Computed values

| Formula | Space group | System | measured | Theory | Remark | Volume per atom [Å^3/atom] |
|---|---|---|---|---|---|---|
| HfSn2S3Se3 | P3m1 | - | - | HSE06+D3(BJ) | - | 23 |
| Hg<sub>2</sub>Mg<sub>2</sub>STe<sub>2</sub>Se | Amm2 | - | - | rSCAN | - | 30 |
| Rh<sub>2</sub>Cu<sub>3</sub> | R-3m | (0001)-plane biaxial strain: +0.5% | - | r2SCAN+SOC | - | 13 |
| MgLa<sub>2</sub>GaN | P4/mmm | - | - | r2SCAN-L | - | 23 |
| famatinite In<sub>0.25</sub>Ga<sub>0.75</sub>As | - | - | - | PBEsol | - | 24 |
| CaWO<sub>4</sub> (calcium tungsten oxide) | P2/c | (100)-plane biaxial strain: -0.8% | unstrained CaWO4 (I41/a): volume 13.03 Å³/atom (diffraction) | PET-MAD-S 1.6 (machine-learned potential) | - | 12 |
| MnRh<sub>2</sub> | C2/m | - | - | SevenNet-0 (machine-learned potential) | not the ground state | 14 |
| Cu6MgAl | Fm-3m | - | - | PET-OMat-S (machine-learned potential) | - | 13 |
| LaZrCo<sub>2</sub> | P4/mmm | - | - | r2SCAN | - | 18 |
| Ir<sub>3</sub>Zn | P-6m2 | - | - | PBEsol | - | 14 |
| Mg<sub>3</sub>PBrI<sub>2</sub> | Pm | - | - | PBEsol | - | 32 |
| Ag<sub>2</sub>CdSnS<sub>4</sub> | Pm | - | - | r2SCAN | - | 25 |
| K<sub>3</sub>Cu<sub>3</sub>P<sub>2</sub> | R-3m | - | volume 23.53 Å³/atom (diffraction) | PBEsol | - | 22 |
| RbLuTe<sub>2</sub> | P6<sub>3</sub>/mmc | - | - | r2SCAN | - | 36 |
| Rb3K3TeS2Se3 | R3 | +0.75% uniaxial strain along [1-100] | - | PBEsol | - | 36 |
| Li2InAlSe2S2 | C2 | - | - | vdW-DF2 | - | 25 |